Computed values

When a two-dimensional structure of cobaltous bromide is calculated with rSCAN, the theoretical band-gap energy is 1.42 eV. When InGa3N4 in Pc is calculated with DFT-PBE, the unit-cell parameter a is 6.323 Å, the lattice parameter b is 5.734 Å, the c is 6.298 Å, the ρ is 6.185 g/cm³, the mean NN distance is 1.987 Å and the lattice angle β of the conventional cell is 116.7 degrees. We ran DFT (LDA) on Ti4In2CN in P-3m1 (remark: doubtful: it includes the strain energy of another functional's geometry) and found that its formation enthalpy is -1.15 eV per atom. When ordered AlSb0.5As0.5 in F-43m is calculated with LAK (remark: doubtful: it includes the strain energy of another functional's geometry), the formation enthalpy is -0.36 eV per atom. When CrNiSTe in P3m1 is calculated with DFT-PBEsol, the theoretical band-gap energy is 0.00 eV. We ran DFT (LDA) on ordered Zn0.5Cd0.5GeO3 in R3 and found that its conduction-band effective mass is 0.21 mₑ. We ran SevenNet-0 (machine-learned potential) on Fe3Co3Pb2C2 in Pmmm (biaxially strained by +0.5% in the (100) plane) and found that its V/N is 12.1 Å^3/atom. We ran vdW-DF2 on CaLa2S4 in I-42d (-1% biaxial strain in the (001) plane) and found that its directionally averaged hole effective mass (harmonic mean) is 0.830 mₑ. We ran DFT-PBE on yttrium monoaluminate in R32 (remark: doubtful) and found that its directionally averaged hole effective mass (harmonic mean) is 1.718 mₑ. When rock-salt ErSb in Fm-3m (+2% biaxial strain in the (111) plane) is calculated with RPBE (remark: doubtful: the cells may be in different spin or electronic states, so their differences needn't come from the stated change), the net magnetic moment μ is 1.51 μ_B/atom. We ran CHGNet 0.3.0 (machine-learned potential) on matlockite-type BaFI in P4/nmm ([100] axis strained uniaxially by +0.8%) and found that its V/N is 30.7 Å^3/atom. Measurements on unstrained BaFI (P4/nmm) find a volume of 28.74 Å³/atom (diffraction). When ordered Hf0.5Ti0.5Si2 in F222 is calculated with PET-OMat-S (machine-learned potential), the softest optical mode frequency at q = 0 (negative if unstable) is 152.6 cm-1. We ran DFT-PBEsol on cubic barium metatitanate ([110]–[001] shear strain: +0.75%) and found that its E_strained − E_unstrained is 0.160 meV per atom and its τ_shear is 0.948 GPa. We ran DFT-PBE on trigonal Te in P3121 and found that its V/N is 35.0 Å^3/atom. As measured, it has a volume of 33.94 Å³/atom (diffraction). When a two-dimensional structure of NbSnS4 is calculated with DFT-r2SCAN, the DOS within ~0.2 eV of EF is 0.436 states/eV per atom. We ran DFT-PBEsol on HfTeF2 in P4/mmm (biaxially strained by +2% in the (001) plane, cell otherwise fixed) (remark: without LO-TO splitting) and found that its ω_max(Γ) is 358 cm-1.